Calculated properties

manganese(II) nitride (P4/mmm) by r2SCAN+rVV10 → density of states N(E) averaged over approximately E_F ± 0.4 eV 0.305 states/eV per atom, largest local spin magnetic moment μ_spin 3.538 Bohr magnetons [experiment: Mn3N2 (I4/mmm): ordered moment = 3.4 μB (for Mn, 11 K, neutron powder diffraction)]
Sn₄Si₄C₅Ge₃ (P1), neutral Si-site vacancy (site 1 of 4), 32-atom host supercell by DFT (LDA) → density of states N(E) averaged over approximately E_F ± 0.4 eV 0.164 states/eV per atom
Zr4AuSnC2 (P-6m2) by DFT-PBEsol → density of states N(E) averaged over approximately E_F ± 0.4 eV 0.522 states/eV per atom
Co₃GaAl₂In (C2/m) by DFT-PBEsol → density of states N(E) averaged over approximately E_F ± 0.4 eV 0.575 states/eV per atom, electron spin polarization in an energy window around E_F 1.88 %, largest local spin magnetic moment μ_spin 0.300 Bohr magnetons, mixing energy relative to Co₃GaAl₃ and Co₃GaIn₃ in the R-3m structure 38.14 meV atom⁻¹
Sc4Rh2CoZn (R-3m), Ti substituting for Sc (next to 1 Co, 4 Rh, 6 Sc and 3 Zn), 1 in 16 by DFT-HSE06 → density of states N(E) averaged over approximately E_F ± 0.4 eV 0.378 states/eV per atom
SrRuGe₃ (P6₃/mmc), neutral Ge self-interstitial, 30-atom host supercell by v2-sregTM (remark: doubtful: the average over energy may be far from the value at the Fermi level itself, and can even change the other way) → density of states N(E) averaged over approximately E_F ± 0.4 eV 0.246 states/eV per atom
LaMnAl₁₁ (P-1), Hg substitutional on Al (next to 10 Al), 1 of 22 replaced by optB88-vdW → density of states N(E) averaged over approximately E_F ± 0.4 eV 0.472 states/eV per atom
Ru6RhAl7 (P4/mmm), Mn substituting for Ru (site 3 of 3), 16.7% Mn by optB88-vdW → density of states N(E) averaged over approximately E_F ± 0.4 eV 0.675 states/eV per atom, electron spin polarization in an energy window around E_F -11.74 %, total spin moment m_s of the cell 2.091 Bohr magnetons, largest local spin magnetic moment μ_spin 2.113 Bohr magnetons
Zr₃C₂ (R-3m) by rev-vdW-DF2 → density of states N(E) averaged over approximately E_F ± 0.4 eV 0.540 states/eV per atom
Ta₂Mo₃ (I4/mmm), Re substitutional on Mo (14-fold site), 1 of 15 replaced by DFT-HSE06 → density of states N(E) averaged over approximately E_F ± 0.4 eV 0.419 states/eV per atom
Sr₄MoVO₈ (Cmmm) by DFT-HSE06 → density of states N(E) averaged over approximately E_F ± 0.4 eV 0.021 states/eV per atom, electron spin polarization in an energy window around E_F 73.73 %, largest local spin magnetic moment μ_spin 1.468 Bohr magnetons
Sc2RhGa8 (Cmmm), Hf substituting for Sc, 1 in 6 by r2SCAN+SOC → density of states N(E) averaged over approximately E_F ± 0.4 eV 0.301 states/eV per atom
Ta₂NbWS₈ (Pmm2), neutral Ta-site vacancy (site 2 of 2), 24-atom host supercell by r2SCAN+D3(BJ) → density of states N(E) averaged over approximately E_F ± 0.4 eV 0.484 states/eV per atom
FePt₃ (P4/mmm) by TASK → density of states N(E) averaged over approximately E_F ± 0.4 eV 0.637 states/eV per atom, largest local spin magnetic moment μ_spin 3.705 Bohr magnetons [experiment: FePt3 (phase not stated): ordered moment = 3.3 μB (for Fe)]
Mn₂Co₄AlGe (R-3m), Fe substitutional on Mn, 1 of 8 replaced by DFT-r2SCAN → density of states N(E) averaged over approximately E_F ± 0.4 eV 0.483 states/eV per atom, electron spin polarization in an energy window around E_F 35.22 %, total spin moment m_s of the cell 37.44 Bohr magnetons, largest local spin magnetic moment μ_spin 3.111 Bohr magnetons
In₃Te₄ (R-3m), Zn substitutional on In (site 1 of 2), 1 of 12 replaced by HSE06+D3(BJ) (remark: doubtful) → density of states N(E) averaged over approximately E_F ± 0.4 eV 0.180 states/eV per atom